Q: What does LDA give for ZnMgHgS₂Se (#6)?
A: The volume is 22.9 Å³/atom.

Task: estimate the GGA-PBEsol result for ZnHg₂Cd₂S₅ (#160) (-0.75% biaxial strain parallel to (0001)).
Answer: lowest optical phonon at the zone centre (negative if imaginary) 21.12 cm⁻¹

Q: What does GGA-PBEsol give for AlBP₂ (#31) (+0.75% strain applied along the [100] axis)?
A: The lowest optical phonon at the zone centre (negative if imaginary) is 87.78 cm⁻¹, the mean lattice thermal conductivity at 300 K is 58.84 W/(m K) and the mean lattice thermal conductivity at 300 K with a single isotope of each element is 59.64 W/(m K).

Q: What does mBJ give for Zn₂Ge₂PAs₃ (#5)?
A: The hole mass (harmonic mean over directions) is 0.217 m_e.

Task: estimate the optB88-vdW result for Al₃PtRh₂ (#123).
Answer: density of states within about 0.2 eV of the Fermi level 0.450 states/eV per atom

Task: estimate the PBEsol+D3(BJ) result for Ga₅P₂As₃ (#119).
Answer: calculated band gap 0.95 eV
In experiments on GaAs0.6P0.4 (alloy, F-43m), the band gap is 1.91 eV (300 K).

Q: What does LDA give for InHgMoF₆ (#149) (remark: doubtful: it relaxed to a cell whose proportions differ from the given one's by over 8%)?
A: The net magnetic moment is 0.11 μB/atom.

Task: estimate the optB88-vdW result for calcium ferrite-type In₂SrO₄ (+2.4% strain applied along the [001] axis).
Answer: calculated band gap 1.94 eV
In the lab, unstrained In2SrO4 (orthorhombic, Pnma) shows a band gap of 3.67 eV (powder, diffuse reflectance).

Q: What does HSE06 give for CdIrSr₂ (#8) (+0.75% biaxial strain parallel to (001))?
A: The density of states within about 0.2 eV of the Fermi level is 0.635 states/eV per atom, the mean Fermi velocity is 4.387 10⁵ m/s, the energy relative to the unstrained cell is 1.152 meV/atom and the mean in-plane stress, positive in tension is 0.757 GPa.

Q: What does r²SCAN give for NbTiLu₂Ge₂ (#115)?
A: The density of states within about 0.2 eV of the Fermi level is 0.668 states/eV per atom.

Task: estimate the GGA-PBEsol result for InB₂P₂Sb (#156) (remark: without LO-TO splitting).
Answer: highest zone-center phonon frequency 698 cm-1

Q: What does PET-OMAD-S+D3(BJ) (machine-learned potential) give for AlGaIn₂N₄ (#160)?
A: The volume is 12.9 Å³/atom.